B20 CoSi (P2_13, cubic), at p = 3 GPa
functional: DFT-PBEsol
speed of sound (longitudinal, polycrystalline): 7.913 km s⁻¹
isotropic aggregate V_S: 4.389 km s⁻¹
Debye temperature from elastic wave velocities: 666.3 K
measured: CoSi (B20, P213) at ambient pressure: Debye temperature 625 K (from elastic constants)

TaHfB4 (Pmmm, orthorhombic)
functional: DFT-PBEsol
speed of sound (longitudinal, polycrystalline): 7.180 km s⁻¹
isotropic aggregate V_S: 4.500 km s⁻¹
Debye temperature from elastic wave velocities: 700.2 K

half-Heusler PtScSb
functional: PET-OMAD-S (machine-learned potential)
speed of sound (longitudinal, polycrystalline): 4.354 km s⁻¹
isotropic aggregate V_S: 2.360 km s⁻¹
Debye temperature from elastic wave velocities: 284.4 K

zinc-blende InP (F-43m, cubic), -1.5% equibiaxial strain in (001)
functional: DFT-PBEsol
speed of sound (longitudinal, polycrystalline): 4.845 km s⁻¹
isotropic aggregate V_S: 2.569 km s⁻¹
Debye temperature from elastic wave velocities: 292.1 K
measured: unstrained InP (F-43m): longitudinal speed of sound 5.16 km/s, transverse speed of sound 3.1 km/s; unstrained InP (zincblende, F-43m): Debye temperature 321 K (0 K)

Ga3Ru2Ni (P-3m1, trigonal)
functional: DFT-PBEsol
speed of sound (longitudinal, polycrystalline): 5.723 km s⁻¹
isotropic aggregate V_S: 2.975 km s⁻¹
Debye temperature from elastic wave velocities: 422.7 K

K2HF (P4/mmm)
functional: DFT-PBEsol
speed of sound (longitudinal, polycrystalline): 4.576 km s⁻¹
isotropic aggregate V_S: 2.678 km s⁻¹
Debye temperature from elastic wave velocities: 327.7 K

zinc-blende ZnS
functional: MACE-MPA-0 (machine-learned potential)
speed of sound (longitudinal, polycrystalline): 5.294 km s⁻¹
isotropic aggregate V_S: 2.782 km s⁻¹
Debye temperature from elastic wave velocities: 340.1 K
measured: longitudinal speed of sound 5.4 km/s (from the elastic moduli and density), transverse speed of sound 2.78 km/s (from the shear modulus and density), Debye temperature 350 K (zinc blende, from elastic constants)

ordered Sn0.625Si0.375 (P-43m, cubic)
functional: DFT-PBEsol
speed of sound (longitudinal, polycrystalline): 4.451 km s⁻¹
isotropic aggregate V_S: 2.539 km s⁻¹
Debye temperature from elastic wave velocities: 274.1 K

rock-salt CaSe (Fm-3m)
functional: DFT-PBEsol
speed of sound (longitudinal, polycrystalline): 5.022 km s⁻¹
isotropic aggregate V_S: 2.984 km s⁻¹
Debye temperature from elastic wave velocities: 335.3 K

ordered Cs0.25Rb0.75I (Pm-3m, cubic)
functional: DFT (LDA)
speed of sound (longitudinal, polycrystalline): 2.386 km s⁻¹
isotropic aggregate V_S: 1.221 km s⁻¹
Debye temperature from elastic wave velocities: 112.8 K

half-Heusler InLiGe
functional: PET-OMAD-S (machine-learned potential)
speed of sound (longitudinal, polycrystalline): 4.097 km s⁻¹
isotropic aggregate V_S: 2.445 km s⁻¹
Debye temperature from elastic wave velocities: 293.2 K

Ga4As3N (P-43m, cubic)
functional: DFT-PBEsol
speed of sound (longitudinal, polycrystalline): 5.068 km s⁻¹
isotropic aggregate V_S: 2.810 km s⁻¹
Debye temperature from elastic wave velocities: 347.1 K

AlBN2 (P3m1, trigonal), +2.4% equibiaxial strain in (10-10)
functional: DFT-PBEsol
speed of sound (longitudinal, polycrystalline): 11.00 km s⁻¹
isotropic aggregate V_S: 6.322 km s⁻¹
Debye temperature from elastic wave velocities: 1024 K

Mo2WTa (Fm-3m, cubic)
functional: EAM (force field)
speed of sound (longitudinal, polycrystalline): 5.327 km s⁻¹
isotropic aggregate V_S: 2.809 km s⁻¹
Debye temperature from elastic wave velocities: 369.0 K

B2 RuTi (Pm-3m, cubic)
functional: PET-MAD-S 1.6 (machine-learned potential)
speed of sound (longitudinal, polycrystalline): 5.977 km s⁻¹
isotropic aggregate V_S: 3.475 km s⁻¹
Debye temperature from elastic wave velocities: 470.6 K

rock-salt CaS (Fm-3m, cubic)
functional: MACE-MPA-0+D3(BJ) (machine-learned potential)
speed of sound (longitudinal, polycrystalline): 6.571 km s⁻¹
isotropic aggregate V_S: 3.929 km s⁻¹
Debye temperature from elastic wave velocities: 458.6 K